crystal, space group, system, theory, remark, result, experiment
SrZn2N2, P2/m, uniaxially strained by -0.8% along [100], DFT-r2SCAN, -, D(E) averaged from about 0.2 eV below to about 0.2 eV above EF 0.171 states/eV per atom; strain energy 0.327 meV/atom; uniaxial tensile stress (negative in compression) -0.795 GPa, -
MnPt, P4/mmm, +1% biaxial strain in the (001) plane, DFT-PBEsol, "doubtful: the run may have ended in a false, metastable or unconverged electronic or spin state", unit-cell edge length a 2.771 angstrom; c 3.653 angstrom; ρ 14.80 g/cm^3; average nearest-neighbor distance 2.679 angstrom; shortest center-to-vertex distance in the Mn coordination polyhedron 2.679 angstrom; distance from manganese to the furthest atom in its first coordination sphere 2.771 angstrom, "unstrained MnPt (P4/mmm): a = 2.827, c = 3.669 Å (diffraction)"
gallium nitride (GaN), -, uniaxially strained by -1.2% along [1-100], PET-OMAD-S (machine-learned potential), -, strain energy 1.476 meV/atom; uniaxial tensile stress (negative in compression) -3.354 GPa, -
ThO2, Fm-3m, +1.8% shear strain between [001] and [110], PET-MAD-S 1.6 (machine-learned potential), -, strain energy 0.861 meV/atom; stress in shear 1.067 GPa, -